Ag4In2SnSb (Pmm2), at 6 GPa by LAK => average DOS within approximately ±0.2 eV of the Fermi level 0.377 states/eV per atom
CrVO4 (chromium vanadate) (#65), -1% uniaxial strain along [001] by GGA-PBEsol => magnetic moment 0.50 μB/atom
BaSrZr2O6 (#123) by r2SCAN0 => computed lowest direct bandgap 6.276 eV
Ga2SeS (#187), -0.8% uniaxial strain along [1-100] by r2SCAN+rVV10 => computed lowest direct bandgap 1.496 eV
HfZrS2TeSe (#6), -1.2% biaxial strain in the (001) plane by CHGNet 0.3.0+D3(BJ) (machine-learned potential) => atomic volume 24.0 Å3/atom
InGaSeTe (#160) by RPBE+D3 => formation enthalpy -0.43 eV atom⁻¹
KScF4 (I-4m2) by PBEsol+SOC => reciprocal of the direction-averaged inverse hole effective mass 4.002 m_e
C15 lanthanum dialuminide by GGA-PBEsol (remark: without LO-TO splitting) => maximum zone-center phonon frequency (no LO-TO splitting) 328 1/cm
Hf2ZrTiSi4 (#6), +0.75% biaxial strain in the (100) plane by GGA-PBEsol => atomic volume 16.5 Å3/atom
NaCuLu2O4 (#119) by MACE-MPA-0 (machine-learned potential) => formation enthalpy -2.71 eV atom⁻¹
CoAu2Ag (C2/m), +1.6% uniaxial strain along [100] by GGA-PBEsol => average DOS within approximately ±0.2 eV of the Fermi level 1.028 states/eV per atom, mean carrier speed at the Fermi energy 2.759 10⁵ m/s, spin polarisation near the Fermi level -70.44 %, largest atomic spin magnetic moment 1.746 Bohr magnetons, total energy per atom referenced to zero strain 1.311 meV/atom, applied uniaxial stress (σ > 0 for tension) 1.624 GPa
α-iron by rev-vdW-DF2 => magnetic moment 2.14 μB/atom; vs experimental value: saturation moment per atom 2.22 μB (from saturation magnetisation)
CdCuSSe (#160) by AM05 => average DOS within approximately ±0.4 eV of the Fermi level 0.529 states/eV per atom
WMoO6 (#25) by HSE06@PBE => computed VBM–CBM gap 1.80 eV
Ti3W4 (Fmmm), +0.8% uniaxial strain along [001] by GGA-PBE => atomic volume 16.4 Å3/atom
ZrN (zirconium nitride) (#194), -0.75% uniaxial strain along [11-20] by GGA-PBEsol => average DOS within approximately ±0.2 eV of the Fermi level 0.260 states/eV per atom
Cr2MoCN2 (#38), at 4 GPa by GGA-PBEsol => atomic volume 8.5 Å3/atom
VTaC2 (#174) by PET-MAD-S 1.6 (machine-learned potential) => isotropic shear modulus μ (Hill approximation) 121.0 GPa, polycrystalline Young's modulus (Hill) 310.9 GPa, single-crystal elastic constant C11 386.2 GPa, single-crystal elastic constant C12 205.4 GPa, single-crystal elastic constant C13 107.8 GPa, single-crystal elastic constant C33 564.6 GPa
Sr3CdIrO6 (#167), +1.6% biaxial strain in the (0001) plane by GGA-PBE => magnetic moment 0.09 μB/atom
titanium dioxide-II by PBEsol0 => computed lowest direct bandgap 4.905 eV; vs experimental value: TiO2 (anatase, I41/amd): smallest direct gap 3.5 eV
ZrSiC2 (#160), +0.8% uniaxial strain along [0001] by GGA-PBEsol => atomic volume 13.2 Å3/atom
ZrSn2S3Se3, nanosheet, on the lattice of TiSn2S3Se3 by HSEsol (remark: doubtful) => EA 5.51 eV
K2Hg2BiSb (#187), at 1 GPa by GGA-PBEsol => atomic volume 33.2 Å3/atom
BaMnPbAs (#44) by GGA-PBE => density of states at the Fermi level 0.525 states/eV per atom, largest atomic spin magnetic moment 3.574 Bohr magnetons
WO3 (tungsten trioxide) (#221), -4.5% uniaxial strain along [001] by GGA-PBE => atomic volume 13.4 Å3/atom; vs experimental value: unstrained WO3 (P21/c): volume 13.22 Å³/atom (diffraction)
La2FeAlO6 (#148), -0.8% biaxial strain in the (0001) plane by GGA-PBEsol (remark: doubtful: the run may have ended in a false, metastable or unconverged electronic or spin state) => average DOS within approximately ±0.2 eV of the Fermi level 0.489 states/eV per atom, spin polarisation near the Fermi level -100 %, largest atomic spin magnetic moment 0.876 Bohr magnetons, total energy per atom referenced to zero strain 1.678 meV/atom
BaPI (#9), +2.4% biaxial strain in the (100) plane by GGA-PBEsol => computed VBM–CBM gap 0.17 eV
TaNbP2 (#25) by GGA-PBEsol (remark: doubtful) => mean carrier speed at the Fermi energy 3.361 10⁵ m/s
Ga4Te3Se (#187) by PET-MAD-S 1.6+D3(BJ) (machine-learned potential) => isotropic shear modulus μ (Hill approximation) 17.54 GPa, polycrystalline Young's modulus (Hill) 43.48 GPa, largest normal-mode wavenumber at the simulation cell's Brillouin-zone center 297.9 1/cm, ΔE relative to the P3m1 configuration -1.397 meV/atom, Hill-averaged Poisson ratio 0.239
MgZr2N3Cl (#123) by GGA-PBEsol => single-crystal elastic constant C44 28.28 GPa, Hill-averaged Poisson ratio 0.303
CsGeBr2I (#38) by GW (G0W0@PBE) => computed VBM–CBM gap 1.63 eV
ZrTe2 (zirconium ditelluride) (#164), on the lattice of PtTe2 by PBE+D3(BJ) => ρ × λ parallel to the c axis 33.61 10⁻¹⁶ Ω m²